With DFT (PBEsol), we obtain for ZrAu2 (I4/mmm) (on the lattice of TiAu2) a density of states N(E) averaged over approximately EF ± 0.2 eV of 0.464 states/eV per atom, a mean magnitude of the group velocity on the Fermi surface of 2.566 10⁵ m/s, a direction-averaged ωp of 2.519 eV, an in-plane Drude plasma frequency of 2.725 eV, a Drude plasma frequency for light polarized along c of 2.047 eV and a direction-averaged ρλ of 31.76 10⁻¹⁶ Ω m².
Calculations on ordered Sc₀.₅In₀.₅N (Pmn2₁) (+0.8% uniaxial strain along [001]) with DFT (PBEsol) yield an electron band mass of 0.34 m_0.
Calculations on CdCl2-type cobalt chloride (-0.8% uniaxial strain along [11-20]) with hybrid DFT (HSE06) yield a net magnetization of 1.0 μB/atom.
With GFN1-xTB (tight binding), we obtain for TaW₃S₇Se (P3m1) (+1.5% shear strain between [1-100] and [0001]) a density of states N(E) averaged over approximately EF ± 0.4 eV of 0.233 states/eV per atom, a strain energy Es of 0.081 meV per atom and a shearing stress (τ) of 0.113 GPa.
Calculations on Sr₂ZrRuO₆ (I4/m) (+3% biaxial strain in the (001) plane) with DFT (r2SCAN) yield a cell volume per atom of 14 Å³/atom.
Calculations on Mo₃ReS₈ (Imm2) (-1% biaxial strain in the (001) plane) with DFT-LDA yield a density of states N(E) averaged over approximately EF ± 0.4 eV of 0.227 states/eV per atom, a strain energy Es of 1.602 meV per atom and an average in-plane stress (σxx + σyy)/2 (tensile > 0) of -1.665 GPa.
Calculations on InB2N2Sb (P3m1) (at 6 GPa) with rev-vdW-DF2 yield a density of states N(E) averaged over approximately EF ± 0.2 eV of 0.129 states/eV per atom.
With RPBE, we obtain for spinel cadmium indate (-2% biaxial strain in the (110) plane) a cell volume per atom of 15 Å³/atom. In the lab, unstrained CdIn2O4 (Fd-3m) shows a volume of 13.75 Å³/atom (diffraction).
With DFT (PBEsol), we obtain for AgAu₂In (F-43m) a frequency of the lowest Γ-point optical mode (negative values denote imaginary frequencies) of 92.02 cm⁻¹.
Calculations on InBN2 (P3m1) with DFT (PBEsol) (remark: doubtful) yield an ε(0) of 24.
Calculations on ordered MoSe₁.₂₅Te₀.₇₅ (Pm) with r2SCAN+D3(BJ) yield a cell volume per atom of 22 Å³/atom.
Calculations on AgPO₃ (silver metaphosphate) (R3m) with SevenNet-l3i5 (machine-learned potential) yield a frequency of the lowest Γ-point optical mode (negative values denote imaginary frequencies) of -143.4 cm⁻¹.